G₀W₀@PBE gives thio-LISICON Li4GeS4 (on the r2SCAN structure) a computed electronic band gap of 4.28 eV. In experiments on it, the band gap is 4.13 eV (orthorhombic).

HSE06+D3 predicts that Cu2ZnGeSe4 in I-4, no. 82 has a computed electronic band gap of 1.31 eV. In experiments on Cu2ZnGeSe4 (I-4), the band gap is 1.38 eV (powder, diffuse reflectance).

G₀W₀@r2SCAN gives paraelectric SbSI (on the r2SCAN+rVV10 structure) a computed electronic band gap of 2.50 eV. As measured, it has an optical gap of 1.95 eV (paraelectric, 300 K, optical absorption edge).

HSE06 predicts that Ge-I (on the r2SCAN structure) has a computed electronic band gap of 0.77 eV.

HISS gives δ-Y2S3 in P21/m, no. 11 (on the r2SCAN structure) a computed electronic band gap of 2.81 eV. In the lab, it shows a band gap of 2.58 eV (monoclinic).

HSE06+D3 predicts that wolframite InTaO4 in P2/c has a computed electronic band gap of 5.45 eV.

vdW-DF3-opt2 gives Bi6Cu3S10I in Pnma, no. 62 a computed electronic band gap of 0.57 eV.

PBE+D3 predicts that α-KYbW2O8 has a computed electronic band gap of 0.00 eV.

G₀W₀@HSE06 predicts that SmBiW2O9 in Pnma, no. 62 (on the r2SCAN structure) (remark: 4f levels left out) has a computed electronic band gap of 5.05 eV.

HISS predicts that half-Heusler ZrNiSn (on the r2SCAN structure) has a computed electronic band gap of 0.50 eV. When ZrNiSn (F-43m) is measured, the band gap is 0.46 eV (activation of high-temperature resistivity).

r2SCAN0 gives Ba2YInSe5 in Cmc21 (on the r2SCAN+rVV10 structure) a computed electronic band gap of 2.96 eV. In the lab, it shows a band gap of 2.31 eV (powder, diffuse reflectance).

HISS predicts that ilmenite-type NiTiO3 (on the r2SCAN+U structure) has a computed electronic band gap of 5.14 eV.